Compound & Symmetry & System & Functional & Remark & Result & experiment \\
\hline
Sc3InGaN5 & Imm2 & - & GGA-PBEsol & - & theoretical smallest direct gap 1.040 eV & - \\
SrCuGe & P6_3/mmc, no. 194 & - & HSEsol & - & elastic constant C33 93.13 GPa; elastic constant C44 32.21 GPa; Poisson's ratio (Hill average) 0.392; longitudinal speed of sound in a polycrystal 3.770 km/s; transverse speed of sound in a polycrystal 1.587 km/s; elastic Debye temperature 187.9 K & - \\
Cs2PuO2F4 & C2/m, no. 12 & - & SevenNet-0 (machine-learned potential) & - & bulk modulus 21 GPa & - \\
Sr2NiO2ClI & I4mm, no. 107 & - & r²SCAN & - & volume 21 Å³/atom & - \\
Sr2SnSb2 & Immm, no. 71 & - & BLYP & doubtful: it includes the strain energy of another functional's geometry & formation energy -0.8 eV/atom & - \\
SmRhP & I4_1md, no. 109 & - & GGA-PBEsol & - & theoretical band gap 0.0 eV & - \\
ordered Cs1.5Na1.5Sb & P3m1, no. 156 & - & HSE & - & theoretical band gap 0.6 eV & - \\
Co3NiCu2 & P4mm & - & SCAN+rVV10 & - & magnetic moment 1.0 μB/atom & - \\
simple cubic BaBiO3 & - & at 6 GPa & r²SCAN & doubtful: the cells may differ in a second way, such as a distortion that only some of them made, so their differences needn't come from the stated change & density of states within about 0.4 eV of the Fermi level 0.131 states/eV per atom & - \\
ordered In0.6Al0.4Sb0.6As0.4 & Cm, no. 8 & at 1 GPa & HSE & - & longest distance from As to its first shell of neighbours 2.647 Å; change in volume -1.772 % & - \\
NbRu4Al3 & I4/mmm & - & r²SCAN & - & density 8.620 g/cm³; mean distance to the nearest neighbour 2.614 Å; lattice constant a 6.046 Å; lattice constant c 12.19 Å & - \\
AgTlMnTe2 & F222, no. 22 & at 1.5 GPa & r²SCAN & - & magnetic moment 0.0 μB/atom & - \\
WRu4NiAl2 & R-3m, no. 166 & - & SevenNet-l3i5 (machine-learned potential) & - & lowest optical phonon at the zone centre (negative if imaginary) 81.61 cm⁻¹ & - \\
chalcopyrite ZnGeAs2 & - & under biaxial strain of +3% in the (100) plane & GGA-PBEsol & - & volume 23 Å³/atom & unstrained ZnGeAs2 (I-42d): volume = 22.40 Å³/atom (diffraction) \\
Ti2CrRu & Fm-3m, no. 225 & - & r²SCAN+SOC & - & magnetic moment 0.4 μB/atom & - \\
Ti2Sn & P6_3/mmc, no. 194 & [1-100], [0001] shear strain component = +2.4% & r²SCAN+SOC & doubtful: the average over energy may be far from the value at the Fermi level itself, and can even change the other way & density of states within about 0.2 eV of the Fermi level 0.479 states/eV per atom & - \\
Ge7S2Se2Te3 & R-3m & - & MACE-MPA-0 (machine-learned potential) & - & lowest optical phonon at the zone centre (negative if imaginary) -101.7 cm⁻¹ & - \\
ZnGa2SiO6 & P-6m2, no. 187 & - & r²SCAN+D3(BJ) & - & formation energy -2.0 eV/atom & - \\
Zr2S & P6_3/mmc, no. 194 & - & DFT-LDA & - & volume 19 Å³/atom & - \\
ordered Hf0.5Zr0.5Ta2MoC3 & Pm, no. 6 & under biaxial strain of -1.5% in the (010) plane & r²SCAN & - & longest distance from Ta to its first shell of neighbours 2.202 Å; strain normal to the (010) plane 1.051 % & - \\
CdCuAs & I4_1md, no. 109 & - & GGA-PBEsol & - & formation energy 0.1 eV/atom & - \\
SrScS2 & R-3m, no. 166 & - & PET-OMAD-S (machine-learned potential) & - & bulk modulus 77 GPa & - \\
AgInS2O8 & C2/m, no. 12 & - & MACE-MPA-0 (machine-learned potential) & - & volume 15 Å³/atom & - \\
BaMoO4 & I4_1/a, no. 88 & at 16 GPa & TASK & - & theoretical smallest direct gap 4.822 eV & BaMoO4 (scheelite, I41/a) at ambient pressure: optical gap = 4.47 eV (powder, ball-milled 30 min at 850 rpm, crystallite size 27 nm, UV-Vis absorption) \\